Crystal	Space group	Case	Method	Remark	Result	expt.
tetragonal Be4CdTe5	I-4m2	-	GFN1-xTB (tight binding)	-	atomic volume 23.6 Å3/atom	-
rhombohedral Cd4ZnS5	R3m	-	WC	-	conduction-band effective mass 0.12 m0	-
orthorhombic Cu2HgGeSe2Te2	Amm2	uniaxial [100] strain of +1.2%	GAM	-	atomic volume 28.9 Å3/atom	-
triclinic C18H4Cl4As4S4	P-1	at a pressure of 2 GPa	r²SCAN+D3(BJ)	without LO-TO splitting	top zone-centre optical mode 3205 cm-1	-
cubic Ba2YNbO6	Fm-3m	uniaxial [111] strain of +0.5%	GLLB-SC	doubtful	conduction-band effective mass 0.83 m0	-
hexagonal ZrCr2AlC2	P63/mmc	-	r2SCAN meta-GGA	-	atomic volume 12.5 Å3/atom	-
La2Ni4InSi3	P-4m2	-3% uniaxial strain along [100]	r2SCAN meta-GGA	-	electronic density of states near the Fermi level (within about 0.2 eV) 0.658 states/eV per atom; energy difference ΔE with respect to the unstrained lattice 6.325 meV atom⁻¹; uniaxial stress (+ tensile, − compressive) -3.606 GPa	-
hexagonal TiIrGe	P-6m2	-	HSE06 hybrid DFT	-	single-crystal elastic constant C13 84.71 GPa; single-crystal elastic constant C33 382.9 GPa; single-crystal elastic constant C44 63.92 GPa; Voigt-Reuss-Hill Poisson ratio ν_VRH 0.323; isotropic aggregate V_P 5.372 km/s; transverse sound velocity v_t of the polycrystalline aggregate 2.745 km/s	-
rock-salt CdSe	-	-	MS2	-	electronic density of states near the Fermi level (within about 0.2 eV) 0.234 states/eV per atom; average Fermi velocity 3.456 10⁵ m/s	-
L10 CoPt	P4/mmm	+1% uniaxial strain along [001]	r2SCAN meta-GGA	-	electronic density of states near the Fermi level (within about 0.2 eV) 0.740 states/eV per atom; average Fermi velocity 4.607 10⁵ m/s; spin polarization near the Fermi level -59.07 %; largest local magnetic moment (spin contribution) 2.165 μB; energy difference ΔE with respect to the unstrained lattice 0.999 meV atom⁻¹; uniaxial stress (+ tensile, − compressive) 2.435 GPa	CoPt (P4/mmm): ordered moment 1.7 μB (for Co, on a powder)
tetragonal CoPtPdNi5	P4/mmm	uniaxial [110] strain of -0.5%	GGA-PBEsol	-	electronic density of states near the Fermi level (within about 0.2 eV) 1.409 states/eV per atom; spin polarization near the Fermi level -69.33 %; largest local magnetic moment (spin contribution) 1.856 μB; energy difference ΔE with respect to the unstrained lattice 0.243 meV atom⁻¹; uniaxial stress (+ tensile, − compressive) -1.284 GPa	-
trigonal NiSe2	P-3m1	-	PET-OMat-S (machine-learned potential)	doubtful: it includes the strain energy of another functional's geometry	formation energy per atom -0.28 eV per atom	NiSe2 (Pa-3): formation enthalpy -108.78 kJ/mol
tetragonal Hf2MnIn	P4/mmm	-	AM05	-	electronic density of states near the Fermi level (within about 0.2 eV) 0.392 states/eV per atom; average Fermi velocity 2.815 10⁵ m/s; isotropic shear modulus μ (Hill approximation) 51.98 GPa; aggregate Young's modulus Y (VRH) 137.2 GPa; single-crystal elastic constant C11 247.3 GPa; single-crystal elastic constant C12 79.07 GPa	-
MnPt7Si2	I4/mmm	-	SCAN	-	magnetic moment 0.45 μ_B/atom	-
C5H5NO3S	P21/c	-	rVV10	-	frequency of the lowest Γ-point optical mode (negative values denote imaginary frequencies) 21.73 cm-1	-
tetragonal La3Ni2S6	I4/mmm	+1.2% (001) biaxial strain	r²SCAN+rVV10+SOC	-	electronic density of states near the Fermi level (within about 0.4 eV) 0.470 states/eV per atom; energy difference ΔE with respect to the unstrained lattice 3.734 meV atom⁻¹; half-trace of the in-plane stress tensor (compression negative) 2.160 GPa	-
Ni2In-type MnFeGe	P63/mmc	-	GGA-PBEsol	-	electronic density of states near the Fermi level (within about 0.2 eV) 0.746 states/eV per atom; spin polarization near the Fermi level 0.34 %; largest local magnetic moment (spin contribution) 2.203 μB	-
alpha-Li3N	-	-	GGA-PBEsol	-	lattice constant a 3.609 Å; lattice constant c 3.849 Å; D_calc 1.332 g cm⁻³; mean nearest-neighbour (NN) spacing 2.004 Å; shortest N nearest-neighbour distance 1.925 Å; maximum first-shell bond length around nitrogen 2.084 Å	a = 3.658, c = 3.882 Å (hexagonal), density 1.3 g/cm³
tetragonal Ba3ZnP2O	P4/mmm	-	HLE17	doubtful	conduction-band effective mass 0.62 m0	-
Sr2TeCl2	P-3m1	-	HSE06+D3(BJ)	-	computed smallest direct gap 4.327 eV	-
MnBPb	P21/m	spins parallel	DFT-LDA	-	electronic density of states near the Fermi level (within about 0.4 eV) 0.734 states/eV per atom; spin polarization near the Fermi level -22.22 %; largest local magnetic moment (spin contribution) 1.975 μB	-
hexagonal Nb6FeBi2	P-62m	-3% (11-20) biaxial strain	r2SCAN meta-GGA	doubtful: the cells may differ in a second way, such as a distortion that only some of them made, so their differences needn't come from the stated change	shortest Nb nearest-neighbour distance 2.423 Å	-
orthorhombic NiCu8In5	Amm2	-	WC	doubtful: it includes the strain energy of another functional's geometry	formation energy per atom 0.09 eV per atom	-
tetragonal LiCa2CuO4	P4/mmm	-	PBEsol+DMFT	-	largest persistent d-electron local moment in the paramagnet 0.000 μB; largest equal-time local magnetic moment of any d shell 0.810 μB	-